Q: What does r2SCAN meta-GGA give for BaZnOSe in P6_3mc (remark: without LO-TO splitting)?
A: The highest-frequency Γ mode without LO–TO splitting is 593 1/cm.

Task: estimate the r2SCAN meta-GGA result for Ca2Au3Si in R-3m (remark: without LO-TO splitting).
Answer: highest-frequency Γ mode without LO–TO splitting 234 1/cm

Q: What does DFT (PBEsol) give for NaAg3ZrSe4 in P-43m (under biaxial strain of +1% in the (111) plane) (remark: without LO-TO splitting)?
A: The highest-frequency Γ mode without LO–TO splitting is 275 1/cm.

Task: estimate the r2SCAN meta-GGA result for CuAlS2 (copper aluminum sulfide) in P6_3/mmc (remark: without LO-TO splitting).
Answer: highest-frequency Γ mode without LO–TO splitting 503 1/cm
Experimentally, CuAlS2 (I-42d) has a highest zone-centre phonon of 446 cm⁻¹ (single crystal, 300 K, Raman scattering).

Task: estimate the DFT (PBEsol) result for rocksalt titanium monocarbide (under uniaxial strain of +1.5% in the [001] direction) (remark: without LO-TO splitting).
Answer: highest-frequency Γ mode without LO–TO splitting 545 1/cm

Q: What does r2SCAN meta-GGA give for Zr6ScGa2N3 in C2/m (remark: without LO-TO splitting)?
A: The highest-frequency Γ mode without LO–TO splitting is 520 1/cm.

Task: estimate the PET-MAD-S 1.6 (machine-learned potential) result for Mg3Hg2ZnTe6 in P3m1 (remark: without LO-TO splitting).
Answer: highest-frequency Γ mode without LO–TO splitting 283 1/cm

Task: estimate the PET-OMAD-S (machine-learned potential) result for HfTiN2S in I4mm (+0.5% biaxial strain in the (001) plane) (remark: without LO-TO splitting).
Answer: highest-frequency Γ mode without LO–TO splitting 654 1/cm

Task: estimate the EAM (force field) result for TaW4 in R-3m (under biaxial strain of -1% in the (11-20) plane) (remark: without LO-TO splitting).
Answer: highest-frequency Γ mode without LO–TO splitting 211 1/cm

Task: estimate the rVV10 result for ZrP2O6F2 in P-3m1 (+1% biaxial strain in the (0001) plane) (remark: without LO-TO splitting).
Answer: highest-frequency Γ mode without LO–TO splitting 1084 1/cm

Q: What does r2SCAN meta-GGA give for KAgF6 in R-3m (at 6 GPa) (remark: without LO-TO splitting)?
A: The highest-frequency Γ mode without LO–TO splitting is 654 1/cm.

Q: What does HSE06 hybrid DFT give for IrPtAl2 in Cmmm (remark: without LO-TO splitting)?
A: The highest-frequency Γ mode without LO–TO splitting is 345 1/cm.

Q: What does rVV10 give for NbReMo2Se8 in Pmm2 (remark: without LO-TO splitting)?
A: The highest-frequency Γ mode without LO–TO splitting is 310 1/cm.

Q: What does PET-OMAD-S (machine-learned potential) give for InAl2P2N in P3m1 (remark: without LO-TO splitting)?
A: The highest-frequency Γ mode without LO–TO splitting is 675 1/cm.

Q: What does HSE03 give for Rb3AgI2 in Immm (remark: without LO-TO splitting)?
A: The highest-frequency Γ mode without LO–TO splitting is 70 1/cm.

Task: estimate the MACE-MPA-0 (machine-learned potential) result for NbNi2 in P6/mmm (remark: without LO-TO splitting).
Answer: highest-frequency Γ mode without LO–TO splitting 236 1/cm

Task: estimate the r2SCAN meta-GGA result for SrIr2O6 in P-31m (shear strain of +5.4% between the [11-20] and [1-100] directions) (remark: doubtful; without LO-TO splitting).
Answer: highest-frequency Γ mode without LO–TO splitting 675 1/cm

Task: estimate the MEAM (force field) result for L10 CoPt in P4/mmm (+2% uniaxial strain along [001]) (remark: without LO-TO splitting).
Answer: highest-frequency Γ mode without LO–TO splitting 214 1/cm

Task: estimate the r2SCAN meta-GGA result for ScKTe2 in P-3m1 (remark: without LO-TO splitting).
Answer: highest-frequency Γ mode without LO–TO splitting 246 1/cm

Q: What does PET-OMat-S (machine-learned potential) give for BaSrAgBi in F-43m (at 2 GPa) (remark: without LO-TO splitting)?
A: The highest-frequency Γ mode without LO–TO splitting is 100 1/cm.

Q: What does r2SCAN meta-GGA give for Mg2Hg5S7 in R3m (shear strain of +1.5% between the [0001] and [1-100] directions) (remark: without LO-TO splitting)?
A: The highest-frequency Γ mode without LO–TO splitting is 376 1/cm.

Q: What does r2SCAN meta-GGA give for ZnAlSbTe in R3m (under uniaxial strain of +1% in the [1-100] direction) (remark: without LO-TO splitting)?
A: The highest-frequency Γ mode without LO–TO splitting is 318 1/cm.

Task: estimate the DFT-LDA result for SnBi4S7 in P-3m1 (remark: without LO-TO splitting).
Answer: highest-frequency Γ mode without LO–TO splitting 265 1/cm

Q: What does HSE06 hybrid DFT give for Pb2Hg2Zn3Te7 in R3m (using the Cd2Hg2Zn3Te7 cell parameters) (remark: without LO-TO splitting)?
A: The highest-frequency Γ mode without LO–TO splitting is 198 1/cm.

Q: What does Stillinger-Weber (force field) give for Hg2Zn3S3Se2 in R3m (remark: without LO-TO splitting)?
A: The highest-frequency Γ mode without LO–TO splitting is 448 1/cm.

Q: What does DFT (PBEsol) give for gamma-cesium lead triiodide in Pnma (under uniaxial strain of -1.6% in the [100] direction) (remark: without LO-TO splitting)?
A: The highest-frequency Γ mode without LO–TO splitting is 116 1/cm.

Task: estimate the MACE-MPA-0 (machine-learned potential) result for HfSn2 in Cmcm (remark: without LO-TO splitting).
Answer: highest-frequency Γ mode without LO–TO splitting 176 1/cm

Task: estimate the PET-OMAD-S (machine-learned potential) result for SrMgCu2Hg2 in P-3m1 (remark: without LO-TO splitting).
Answer: highest-frequency Γ mode without LO–TO splitting 200 1/cm

Q: What does MACE-MPA-0 (machine-learned potential) give for NiAs-type AuSn (remark: without LO-TO splitting)?
A: The highest-frequency Γ mode without LO–TO splitting is 143 1/cm.

Task: estimate the PET-OMat-S (machine-learned potential) result for Zn2InNO2 in Cmc21 (remark: without LO-TO splitting).
Answer: highest-frequency Γ mode without LO–TO splitting 571 1/cm

Task: estimate the DFT-LDA result for TiAuIn in F-43m (remark: without LO-TO splitting).
Answer: highest-frequency Γ mode without LO–TO splitting 210 1/cm

Q: What does PET-OMat-S (machine-learned potential) give for Ba4SrTe5 in I4/mmm (remark: without LO-TO splitting)?
A: The highest-frequency Γ mode without LO–TO splitting is 126 1/cm.